Calculated properties

revPBE0 run on Hg4STe3 (#156) finished: average volume per atom = 33.7 Å³/atom
LDA run on BAl4Sb5 (#82) finished: average volume per atom = 26.2 Å³/atom
GGA-PBEsol run on Na2TlBiBr6 (#146) finished: average volume per atom = 33.4 Å³/atom
GGA-PBEsol run on Cd4S3Te (#65) finished: average volume per atom = 21.5 Å³/atom
GGA-PBEsol run on Y3Ru2Ga (#123) finished: average volume per atom = 20.0 Å³/atom
TM run on Al2In2N2PAs (#25) finished: average volume per atom = 17.6 Å³/atom
PET-OMat-S (machine-learned potential) run on LaHfCu2 (#123) finished: average volume per atom = 20.2 Å³/atom
HSE run on CaFeRuGe2 (#119) finished: average volume per atom = 17.5 Å³/atom
HSE run on Y4P3Sb (#65) finished: average volume per atom = 24.4 Å³/atom
GGA-PBEsol run on ZrNiAuAl (#187) finished: average volume per atom = 16.2 Å³/atom
rVV10 run on MoS2 (P63mc) finished: average volume per atom = 18.3 Å³/atom; vs experimental value: MoS2 (R3m): volume = 17.73 Å³/atom (diffraction)
r2SCAN-L run on HfNiAl5 (#123) finished: average volume per atom = 15.8 Å³/atom
r²SCAN run on V2Al (#63), P = 9 GPa finished: average volume per atom = 13.2 Å³/atom
HSE run on Ta2VCo2Cu (#12) finished: average volume per atom = 13.2 Å³/atom
PET-OMAD-S (machine-learned potential) run on RuSn (#221) finished: average volume per atom = 16.3 Å³/atom
LDA run on Mg3RhAl3Si2 (#189) finished: average volume per atom = 16.6 Å³/atom
MS0 run on Ca2Sc6O (#225) finished: average volume per atom = 24.8 Å³/atom
r²SCAN run on SrAgSCl (#129), uniaxial [001] strain of +1.2% finished: average volume per atom = 23.2 Å³/atom
PET-MAD-S 1.6 (machine-learned potential) run on Sc2TiN2 (#166) finished: average volume per atom = 13.1 Å³/atom
r²SCAN run on L12 Fe3Ge, uniaxial [111] strain of -3% finished: average volume per atom = 12.1 Å³/atom; vs experimental value: unstrained Fe3Ge (P63/mmc): volume = 12.21 Å³/atom (diffraction)
HSE06+D3 run on 1T-SnSe2 (P-3m1) finished: average volume per atom = 26.6 Å³/atom; vs experimental value: volume = 25.73 Å³/atom (diffraction)
BEEF-vdW run on Ca3ZnSn2 (P4/mmm) finished: average volume per atom = 28.1 Å³/atom
GGA-PBEsol run on CaLa2Ir (#160), P = 2 GPa finished: average volume per atom = 33.1 Å³/atom
r2SCAN+D3(BJ)-ATM run on HfSnS2Se2 (#8), uniaxial [001] strain of -1.5% finished: average volume per atom = 24.6 Å³/atom